| Crystal | Space group | Functional | Average volume per atom [Å³/atom] | experiment |
|---|---|---|---|---|
| rhombohedral LiMgTi₂NbC₂O₃ | R3m, #160 | r²SCAN | 10 | - |
| ilmenite-type MnSnO3 | R-3 | r²SCAN+U | 12 | volume 12.02 Å³/atom (diffraction) |
| Cu2Mg2Hg3CdGa2Te10 | C2 | r²SCAN | 32 | - |
| tetragonal Ag₂Be₇Te₈ | P4̄m2, #115 | r²SCAN+rVV10 | 23 | - |
| monoclinic TaVMoSi₆ | P2, #3 | r²SCAN | 13 | - |
| Cu3TiO4 | P2/m | r²SCAN+U | 12 | - |
| tetragonal Zr₂ReCN | P4/nmm, #129 | r²SCAN | 13 | - |
| Zr7TiNi4 | Imma | r²SCAN | 18 | - |
| hexagonal Mg₇In₄ | P6̄m2, #187 | r²SCAN | 23 | - |
| orthorhombic lead titanate (PbTiO₃) | Cmcm, #63 | HSE | 12 | PbTiO3 (P4mm): volume 12.62 Å³/atom (298 K, diffraction) |
| SnSe | Pnnm | HSE | 28 | SnSe (Fm-3m): volume 27.27 Å³/atom (diffraction) |
| ErBO3 | R-3c | r²SCAN | 11 | ErBO3 (C2/c): volume 10.79 Å³/atom (293 K, diffraction) |
| In2Se3 | Cc | r²SCAN+rVV10 | 26 | In2Se3 (R-3m): volume 27.85 Å³/atom (diffraction) |
| orthorhombic Ba₂Sc₂O₅ | Pbam, #55 | r²SCAN | 16 | - |
| La4Ga3AlO12 | P-1 | HSE | 12 | - |
| hexagonal MgNb₂N₃ | P6₃22, #182 | r²SCAN | 10 | - |
| cubic Sc₄Os₇Ge₆ | Im3̄m, #229 | r²SCAN | 16 | - |
| orthorhombic Zr₂MoN₄ | Pnma, #62 | HSE | 11 | - |
| KMgPO4·H2O | Pmn21 | r²SCAN | 11 | volume 10.95 Å³/atom (224 K, diffraction) |
| rhombohedral ZnSn(BO₃)₂ | R3̄, #148 | HSE | 10 | - |
| monoclinic Eu₂HoTaO₆ | P2₁/c, #14 | r²SCAN | 14 | - |
| tetragonal Na₂ZnSn₄Ge | I4̄2d, #122 | r²SCAN | 27 | - |
| monoclinic BiInS₂ | P2₁/m, #11 | optB86b-vdW | 26 | - |
| cubic KNdTi₂O₆ | Fm3̄m, #225 | r²SCAN+rVV10 | 12 | - |
| VSbO5 | C2/c | r²SCAN+rVV10 | 14 | - |
| SrSn3 | R-3m | r²SCAN | 30 | - |
| tetragonal Re₄Ge₂Si₅ | P4̄c2, #116 | r²SCAN | 14 | - |
| Th3P4-type Nd₃S₄ | - | r²SCAN+rVV10 | 22 | volume 22.13 Å³/atom (diffraction) |
| hexagonal Sc₂Al₄C₃O₃ | P6̄m2, #187 | r²SCAN+rVV10 | 11 | - |
| cubic Cs₃AsS₃ | P2₁3, #198 | r²SCAN+rVV10 | 37 | - |
| orthorhombic RhIr₂Sn₃ | Amm2, #38 | r²SCAN | 20 | - |
| tetragonal Hf₄CN₃ | I4/mmm, #139 | r²SCAN | 12 | - |